orthorhombic hafnium nickel silicide HfNiSi2 in Pmm2, orthorhombic by PET-MAD-S 1.6 (machine-learned potential) -> atomic volume 14.8 Å³ per atom
PdNi in Pmmn by r2SCAN -> average DOS within approximately ±0.2 eV of the Fermi level 1.184 states/eV per atom, mean carrier speed at the Fermi energy 2.792 10⁵ m/s, spin polarization around the Fermi energy -79.30 %, maximum spin magnetic moment on a single atom 0.902 μ_B
hexagonal ThHg2 intermetallic in P6_3/mmc, hexagonal by MACE-MPA-0 (machine-learned potential) (remark: doubtful: it relaxed to a cell whose proportions differ from the given one's by over 8%) -> atomic volume 25.7 Å³ per atom [experiment: volume 24.96 Å³/atom (diffraction)]
orthorhombic ordered Ge0.5Si0.5O2 in Cmmm, orthorhombic, (100)-plane biaxial strain: -0.5% by PBE -> lattice parameter a 6.137 Å, lattice parameter b 6.171 Å, cell length c 2.787 Å, volumetric mass density 5.183 g cm⁻³, ⟨d_NN⟩ 1.820 Å, minimum first-shell coordination distance d_min of O 1.801 Å
monoclinic Al4As2PSb in Pm, monoclinic by PET-OMat-S (machine-learned potential) -> Debye temperature from elastic wave velocities 364.9 K
orthorhombic O6Si2Sn in C222, orthorhombic, at the lattice parameters of GeSi2O6 by PBEsol -> conduction-band effective mass 0.63 mₑ
tetragonal hafnium tantalum nitride HfTaN2 in P4/mmm, tetragonal by PBEsol -> volumetric mass density 14.79 g cm⁻³, ⟨d_NN⟩ 2.216 Å, lattice parameter a 3.134 Å, cell length c 4.431 Å, ⟨d_NN⟩ (Ta site, 6-fold coordination) 2.216 Å
rhombohedral ordered Cd0.5Zn0.5S in R3m, rhombohedral by HSE06@PBE -> calculated band gap 2.30 eV
orthorhombic manganese iron phosphide MnFeP2 in Pmn2_1, orthorhombic, [001], [100] shear strain component = +4.5% by PBEsol -> average DOS within approximately ±0.2 eV of the Fermi level 0.630 states/eV per atom, spin polarization around the Fermi energy -50.10 %, maximum spin magnetic moment on a single atom 0.738 μ_B, ΔE vs. the undeformed cell 11.15 meV/atom, shear stress 7.127 GPa
B2 CoFe in Pm-3m by PBEsol -> ΔE_f -0.04 eV per atom
BN, sheet, +2.4% uniaxial strain along a shortest lattice vector by non-SCC DFTB+LJ (tight binding) (remark: without LO-TO splitting) -> highest optical phonon frequency at Γ 1381 cm-1
trigonal Se in P3_121, trigonal, +3% biaxial strain in (0001), no Poisson relaxation by PBEsol -> calculated minimum direct band gap 0.591 eV [experiment: unstrained Se (P3221): smallest direct gap 1.95 eV (at an unstated temperature)]